rhombohedral Ba₂Cu₃Ag₁₄ [R3̄m] was studied in r²SCAN, where its average volume per atom equals 19 Å^3/atom.
trirutile iron tellurate was studied in r²SCAN, where its formation energy equals -1.4 eV per atom.
Within r²SCAN+rVV10, a (0001)-oriented surface of rhombohedral CsZr₄N₅ [R3̄m] is found to have a specific surface energy of 0.3 J/m2.
Within r²SCAN, orthorhombic NiPd₅ [Cmmm] is found to have a calculated Eg of 0.0 eV.
tetragonal Mg₉PtAu₈Sn₅Ge₄ [I4̄m2] was studied in r²SCAN, where its D_calc equals 8.42 g/cm3, its energy relative to competing phases equals 31 meV per atom, its cohesive energy equals 3.41 eV per atom and its N(EF) equals 0.36 per eV per atom.
The (40-3) surface of Lu2I2Cl [C2/m] was studied in r²SCAN+rVV10, where its ionization energy equals 4.1 eV.
Within r²SCAN, a (010)-oriented surface of triclinic AgBi₂NbTe₂O₁₀ [P1̄] is found to have a specific surface energy of 0.4 J/m2.
Within r²SCAN+rVV10, trigonal potassium tellurite [P3̄] is found to have a D_calc of 3.60 g/cm3, an energy relative to competing phases of 7 meV per atom and a cohesive energy of 3.82 eV per atom.
Within r²SCAN, Nb7Ru6B8 [Pm] is found to have a formation energy of -0.6 eV per atom.
tetragonal Pd₈AsS [P4̄] was studied in HSE06, where its average volume per atom equals 15 Å^3/atom.
PbNd6Ge2S14 [P3] was studied in r²SCAN (remark: 4f levels left out), where its calculated Eg equals 1.4 eV.
Within r²SCAN, a (121̄)-oriented surface of monoclinic Hf₂TiO₆ [P2₁/c] is found to have a specific surface energy of 1.4 J/m2.
Within HSE06, orthorhombic Ba₈Zr₃TiSe₄S₁₂ [Cmmm] is found to have a calculated Eg of 1.0 eV.
Within r²SCAN, orthorhombic CaInGaO₄ [Pnma] is found to have a D_calc of 4.99 g/cm3, an energy relative to competing phases of -7 meV per atom and a cohesive energy of 5.04 eV per atom.
InTa3Si6N12 [P-62m] was studied in r²SCAN+rVV10 (remark: the magnetic order is undecided), where its magnetic moment equals 0.0 μB per atom.
Within r²SCAN+U, orthorhombic lanthanum vanadite is found to have a bulk modulus of 177 GPa.
Within GGA-PBEsol, a (112̄2)-oriented surface of hexagonal Zr₃V₂Si₃C [P6₃/mcm] is found to have a vacuum work function of 3.8 eV.
Within r²SCAN, a (101̄1)-oriented surface of hexagonal TiVMoN₃ [P6̄] is found to have a specific surface energy of 2.2 J/m2.
Within r²SCAN, tetragonal Pt₂FeGa [I4/mmm] is found to have a G of 70 GPa and a Young modulus of 190 GPa.
Within HSE06, orthorhombic Sr₄Bi₆O₁₃ [Amm2] (no spin) is found to have an average volume per atom of 18 Å^3/atom.
Within r²SCAN+U, monoclinic Li₃Ni₂TiO₆ [C2] is found to have a D_calc of 4.44 g/cm3 and an energy relative to competing phases of 25 meV per atom.
Within r²SCAN, a (210)-oriented surface of cubic MgPdSe [F4̄3m] is found to have a specific surface energy of 0.4 J/m2.
Within HSE06, monoclinic erbium monosilicate [C2/c] (remark: 4f levels left out) is found to have a calculated Eg of 5.9 eV.
Within r²SCAN, rhombohedral Ag₂MnCrSe₄ [R3m] (remark: the magnetic order is undecided) is found to have a maximum magnetic moment on an individual atom of 3.95 μ_B, a magnetic polarization J of 0.47 T, an absolute value of the spin polarization at EF of 100 % and an energy advantage of parallel spin alignment over the best alternative arrangement of 1 meV per magnetic atom.
Within r²SCAN, triclinic Hf₉N₁₀H₂ [P1̄] is found to have a surface energy of the most stable facet and termination of 0.74 J/m2.
A (102)-oriented surface of tetragonal CaNi₂Si₂ [I4/mmm] (no spin) was studied in r²SCAN, where its vacuum work function equals 3.5 eV.
orthorhombic GaTiF₇ [Imma] was studied in r²SCAN, where its D_calc equals 3.31 g/cm3, its energy relative to competing phases equals 36 meV per atom and its cohesive energy equals 4.79 eV per atom.
Within r²SCAN, Ba₂FeWO₆ double perovskite [Fm3̄m] is found to have a maximum magnetic moment on an individual atom of 3.65 μ_B, a magnetic polarization J of 0.35 T, an absolute value of the spin polarization at EF of 100 % and an energy advantage of parallel spin alignment over the best alternative arrangement of 31 meV per magnetic atom. In experiments on Ba2FeWO6 (I4/m), the ordered moment is 3.49 μB (for Fe, 10 K, neutron powder diffraction).
Within r²SCAN, orthorhombic Y₃Ge₈ [Immm] is found to have a G of 50 GPa and a Young modulus of 124 GPa.
Within r²SCAN, Mg3AlV8O16 [P-4m2] is found to have a calculated Eg of 0.3 eV.
The (100) surface of Ta3Co2PtAu [Cmmm] was studied in r²SCAN, where its specific surface energy equals 2.1 J/m2.
Within r²SCAN, cubic Sc₁₀Nb₆C₁₅ [Im3̄m] is found to have an average volume per atom of 12 Å^3/atom.